Computed values

compound  space group  case  expt.  theory  remark  result
BaSr2Zn3O6  C2, monoclinic  at 4.5 GPa  -  r2SCAN meta-GGA  -  distance from zinc to the furthest atom in its first coordination sphere 1.996 Å; volumetric strain -4.380 %
Pb6SiO8  F-43m, cubic  -  -  MACE-MPA-0 (machine-learned potential)  -  ΔEf -1.6 eV atom⁻¹
YCN2F  Cmcm, orthorhombic  -  -  DFT-LDA  -  compression modulus 104 GPa
LiLuPdSn  F-43m  on the lattice of LiLuNiSn  -  r2SCAN meta-GGA  -  lowest q = 0 optical phonon frequency ν_opt (minus sign if imaginary) 158.5 1/cm
Mg3Y2Zr  P4/mmm  -  -  mBEEF  -  average DOS within approximately ±0.2 eV of the Fermi level 0.886 states/eV per atom
MgZrPtAg  F-43m  -  -  r2SCAN meta-GGA  -  second-order elastic constant C44 49.11 GPa; polycrystalline Poisson's ratio ν (Hill average) 0.371; polycrystalline longitudinal sound velocity 4.328 km/s; vt (polycrystal) 1.962 km/s; Debye temperature derived from elastic moduli 251.5 K
SrPt2SiAl  I-4m2, tetragonal  -  -  DFT (PBEsol)  -  electron-phonon resistivity at 300 K 17 μΩ-cm
PbGe2Si5  I-42m, tetragonal  -  -  r2SCAN meta-GGA  -  directional harmonic mean hole mass ⟨1/mh*⟩⁻¹ 0.151 m_0
K2NaTa3O9  P-3m1, trigonal  -  -  r2SCAN+D3(BJ)-ATM  -  average high-frequency dielectric constant 4.819; orientationally averaged refractive index in the long-wavelength limit 2.195; double refraction (ne − no) -0.003
Fr2Na3Cl5  C2/m, monoclinic  -  -  HSE06 hybrid DFT  -  theoretical bandgap 5.6 eV
Ce2O2Te  P-3m1, trigonal  -  -  LDA (VWN)  -  average DOS within approximately ±0.2 eV of the Fermi level 2.733 states/eV per atom; near-EF spin polarization 81.20 %; maximum atom-resolved spin moment 0.799 Bohr magnetons
Zr6CuGa  Pm-3, cubic  -  -  SevenNet-l3i5 (machine-learned potential)  -  ΔEf -0.2 eV atom⁻¹
Zr2InN  R-3m, rhombohedral  -  -  WC  -  theoretical bandgap 0.0 eV
Ta4Nb4NiPd3  I4mm, tetragonal  -  -  HISS  -  average volume per atom 16 Å³/atom
CoPt3  Pm-3m, cubic  -  saturation moment per atom 0.7 μB  r2SCAN+rVV10  doubtful: the run may have ended in a false, metastable or unconverged electronic or spin state  net magnetic moment μ 0.8 μB/atom
MnAsSe4  P-1, triclinic  -  -  rVV10  -  average DOS within approximately ±0.4 eV of the Fermi level 0.422 states/eV per atom; near-EF spin polarization 14.12 %; maximum atom-resolved spin moment 2.777 Bohr magnetons
Au3Cu  P4/mmm  -  Au3Cu (Pm-3m): volume 17.07 Å³/atom (diffraction)  rev-vdW-DF2  -  average volume per atom 16 Å³/atom
MgZnCd2S2Se2  Pm, monoclinic  -  -  DFT-LDA  -  average volume per atom 24 Å³/atom
VMoSi2Ge2  Cm, monoclinic  -  -  DFT (PBEsol)  -  ΔEf -0.4 eV atom⁻¹
wolframite-type MgWO4  P2/c  -0.8% biaxial strain in the (001) plane  unstrained MgWO4 (P2/c): refractive index 2.2027 (at 633 nm, greatest principal value, prism coupler)  r2SCAN meta-GGA  -  lowest q = 0 optical phonon frequency ν_opt (minus sign if imaginary) 99.31 1/cm; average high-frequency dielectric constant 4.128; orientationally averaged refractive index in the long-wavelength limit 2.032
ScAlN2  Pmmn, orthorhombic  -  -  DFT (PBEsol)  without LO-TO splitting  highest-frequency Γ mode without LO–TO splitting 683 1/cm
CaAl2B2O7  R32, rhombohedral  at 8 GPa  -  r2SCAN+D4  without LO-TO splitting  highest-frequency Γ mode without LO–TO splitting 1345 1/cm
Zr4W  I4/m, tetragonal  -  -  HSE06 hybrid DFT  -  average DOS within approximately ±0.2 eV of the Fermi level 0.922 states/eV per atom
Ca3SiO5  P-43m  -  Ca3SiO5 (alite): refractive index 1.718 (at 589 nm); Ca3SiO5 (phase not stated): size of the birefringence 0.009  DFT-LDA  -  average high-frequency dielectric constant 3.357; orientationally averaged refractive index in the long-wavelength limit 1.832; double refraction (ne − no) 0.000